DFT results

When KAuS<sub>2</sub> in C2/c is calculated with HSEsol, the formation energy from the elements is -0.58 eV atom⁻¹.

When K2Li2PbO4 in C2/m is calculated with r²SCAN, the net spin moment is 0.00 μ_B/atom.

When CsK<sub>2</sub>As in Fm-3m is calculated with r²SCAN, the volume is 35.3 Å³ per atom.

We ran rev-vdW-DF2 on beta-InSe in P63/mmc and found that its computed bandgap is 0.22 eV. Experimentally, it has a band gap of 1.34 eV (12 K, photoluminescence).